cubic Dy2O3; rVV10; volume per atom: 15 Å³ per atom; vs experiment: volume 15.01 Å³/atom (diffraction)
rhombohedral Bi [R-3m]; rev-vdW-DF2; unit cell dimension a: 4.571 Å; cell length c: 11.877 Å; vs experiment: a = 4.55 Å (hexagonal axes)
zircon-type ScPO4 [I41/amd]; BLYP (remark: without LO-TO splitting); maximum zone-center phonon frequency (no LO-TO splitting): 1008 cm^-1
MgTe2O5 [Pbcn]; revPBE+D3; unit cell dimension a: 7.281 Å; b: 10.679 Å; cell length c: 5.983 Å; vs experiment: a = 7.239, b = 10.658, c = 5.988 Å (295 K, diffraction, on the paper's own axes)
cubic perovskite LiBaF3; LDA; calculated direct band gap: 6.67 eV; vs experiment: optical gap 10.08 eV (single crystal, VUV absorption edge)
KAg2SbS4 [I-42m, tetragonal]; LDA; unit cell dimension a: 6.624 Å; cell length c: 8.604 Å; vs experiment: a = 6.886, c = 8.438 Å (diffraction)
Li2In2GeS6 [Cc, monoclinic]; RPBE; ΔHf: -0.7 eV atom⁻¹
Lu5In3 [P63/mcm, hexagonal]; HSE06; volume per atom: 28 Å³ per atom
mullite-type Bi2Fe4O9; PBE+D3 (remark: D3 may have made this false); ΔHf: -1.3 eV atom⁻¹
cyclohexasulfur (S); BEEF-vdW; unit cell dimension a: 11.420 Å; cell length c: 4.742 Å; vs experiment: a = 10.818, c = 4.28 Å
Fe2(SeO3)3 [P63/m, hexagonal]; rVV10; Fe spin moment: 3.62 μB
TbScO3 [Pnma]; vdW-DF-cx; ΔHf: -3.7 eV atom⁻¹
monoclinic Cu2GeS3 [Cc]; r²SCAN; volume per atom: 18 Å³ per atom
β-MgMoO4; r²SCAN+D3 (remark: D3 may have made this false); volume per atom: 13 Å³ per atom; vs experiment: volume 13.23 Å³/atom (293 K, diffraction)
Cs2AgF4 [Cmce, orthorhombic]; LAK; Ag spin moment: 0.57 μB
Bi2ZnB2O7 [Pba2, orthorhombic]; B3LYP; calculated direct band gap: 4.36 eV
β-Ag2MoO4; LDA; ion-clamped dielectric constant: 6.11
Pt [Fm-3m, cubic]; BLYP; second-order elastic constant C33: 237 GPa; second-order elastic constant C44: 31.4 GPa; second-order elastic constant C66: 31.4 GPa; vs experiment: C44 77 GPa (fcc)
NiO [Fm-3m], on the r2SCAN+U structure; HSE06 (remark: on the structure from r²SCAN+U); ion-clamped dielectric constant: 5.11; vs experiment: electronic permittivity 5.43
delta-MoN [P63mc]; r²SCAN+D4; ΔHf: -0.6 eV atom⁻¹; vs experiment: MoN (phase not stated): formation enthalpy -17 kcal/mol
LiCaAlF6 [P-31c]; LDA; ΔHf: -3.8 eV atom⁻¹
NbAu2 [P6/mmm, hexagonal]; B3LYP; unit cell dimension a: 4.751 Å; cell length c: 2.759 Å; vs experiment: a = 4.61, c = 2.72 Å (diffraction)
La10OSe14 [I41/acd, tetragonal]; GGA-PBE; unit cell dimension a: 16.003 Å; cell length c: 21.188 Å; vs experiment: a = 15.888, c = 21.014 Å (153 K, diffraction)
zircon DyVO4; vdW-DF2; ΔHf: -3.4 eV atom⁻¹
NiNb2O6 [Pbcn]; vdW-DF2; ΔHf: -2.6 eV atom⁻¹
cubic perovskite CaTiO3; revPBE+D3; ΔHf: -3.1 eV atom⁻¹; vs experiment: CaTiO3 (orthorhombic perovskite, Pnma): formation enthalpy -1660.6 kJ/mol (298 K)
B32 LiIn; B3LYP; ΔHf: -0.3 eV atom⁻¹
CeCu2Si2 [I4/mmm]; r²SCAN+rVV10; energy of cohesion: 5.06 eV atom⁻¹
zinc-blende AlAs; vdW-DF3-opt2; Γ-point TO mode frequency: 350 cm^-1; vs experiment: zone-centre TO phonon 364 cm⁻¹ (300 K)
Na2O [Fm-3m]; vdW-DF-cx; ΔHf: -1.3 eV atom⁻¹; vs experiment: formation enthalpy -99 kcal/mol (298 K)
Ca4LaO(BO3)3 [Cm, monoclinic]; r²SCAN; G (polycrystalline average): 41.5 GPa; E (polycrystalline average): 110 GPa; second-order elastic constant C11: 160 GPa; second-order elastic constant C12: 68.7 GPa; second-order elastic constant C44: 33.5 GPa; second-order elastic constant C66: 49.2 GPa
CeRu4Sb12 [Im-3]; GGA-PBE; G (polycrystalline average): 55.8 GPa; E (polycrystalline average): 140 GPa; effective isotropic Poisson ratio: 0.254; second-order elastic constant C11: 196 GPa; second-order elastic constant C12: 44.6 GPa; second-order elastic constant C13: 44.6 GPa; vs experiment: C11 152 GPa (filled skutterudite, single crystal, 77 K, ultrasonic phase comparison)